{"compound": "CrAu7", "space_group": "Fm-3m, No. 225", "method": "PET-OMat-S (machine-learned potential)", "Hill-averaged shear modulus G_H [GPa]": 19.55, "Young's modulus (Voigt–Reuss–Hill average) [GPa]": 54.48, "elastic tensor component C11 [GPa]": 100.1, "elastic tensor component C12 [GPa]": 77.52, "elastic tensor component C44 [GPa]": 28.25, "Voigt-Reuss-Hill Poisson ratio ν_VRH": 0.393}
{"compound": "Ca2TiTeO6", "space_group": "C2/m, No. 12", "method": "SevenNet-l3i5 (machine-learned potential)", "Hill-averaged shear modulus G_H [GPa]": 62.35, "Young's modulus (Voigt–Reuss–Hill average) [GPa]": 163.9, "Voigt-Reuss-Hill Poisson ratio ν_VRH": 0.314, "speed of sound (longitudinal, polycrystalline) [km/s]": 7.105, "speed of sound (shear waves, polycrystal) [km/s]": 3.698, "Debye temperature from elastic constants [K]": 526.6}
{"compound": "ZrS2", "space_group": "P-3m1, No. 164", "system": "under 3 GPa", "method": "LDA", "Hill-averaged shear modulus G_H [GPa]": 41.68, "Young's modulus (Voigt–Reuss–Hill average) [GPa]": 103.2, "elastic tensor component C11 [GPa]": 168.1, "elastic tensor component C12 [GPa]": 37.65, "elastic tensor component C13 [GPa]": 25.04, "elastic tensor component C33 [GPa]": 99.68}
{"compound": "HfNbN2", "space_group": "Pmmn, No. 59", "method": "MACE-MPA-0 (machine-learned potential)", "Hill-averaged shear modulus G_H [GPa]": 166.4, "Young's modulus (Voigt–Reuss–Hill average) [GPa]": 423.4, "Voigt-Reuss-Hill Poisson ratio ν_VRH": 0.272, "speed of sound (longitudinal, polycrystalline) [km/s]": 6.934, "speed of sound (shear waves, polycrystal) [km/s]": 3.878, "Debye temperature from elastic constants [K]": 573.8}
{"compound": "ordered In0.4Ga0.6N", "space_group": "R3m, No. 160", "method": "SevenNet-l3i5+D3(BJ) (machine-learned potential)", "Hill-averaged shear modulus G_H [GPa]": 66.08, "Young's modulus (Voigt–Reuss–Hill average) [GPa]": 173.4, "elastic tensor component C11 [GPa]": 263.0, "elastic tensor component C12 [GPa]": 105.8, "elastic tensor component C13 [GPa]": 84.83, "elastic tensor component C33 [GPa]": 305.7}
{"compound": "YB6", "space_group": "Pm-3m, No. 221", "experiment": "Debye temperature = 706 K (CaB6-type cubic, single crystal, calorimetric, low-temperature specific heat)", "method": "r²SCAN", "remark": "doubtful", "Hill-averaged shear modulus G_H [GPa]": 88.54, "elastic tensor component C44 [GPa]": 41.57, "Voigt-Reuss-Hill Poisson ratio ν_VRH": 0.288, "speed of sound (longitudinal, polycrystalline) [km/s]": 8.925, "speed of sound (shear waves, polycrystal) [km/s]": 4.870, "Debye temperature from elastic constants [K]": 756.4}
{"compound": "Y3Sc4N7", "space_group": "C2/m", "system": "C2/m order with 48% unlike pairs", "method": "PET-OMAD-S (machine-learned potential)", "Hill-averaged shear modulus G_H [GPa]": 136.3, "Young's modulus (Voigt–Reuss–Hill average) [GPa]": 325.2, "Voigt-Reuss-Hill Poisson ratio ν_VRH": 0.193, "speed of sound (longitudinal, polycrystalline) [km/s]": 8.329, "speed of sound (shear waves, polycrystal) [km/s]": 5.138, "Debye temperature from elastic constants [K]": 726.9}
{"compound": "MgCu4S4Se", "space_group": "R3m", "method": "PET-OMat-S (machine-learned potential)", "Hill-averaged shear modulus G_H [GPa]": 13.33, "Young's modulus (Voigt–Reuss–Hill average) [GPa]": 37.66, "elastic tensor component C11 [GPa]": 93.44, "elastic tensor component C12 [GPa]": 63.48, "elastic tensor component C13 [GPa]": 56.42, "elastic tensor component C33 [GPa]": 105.8}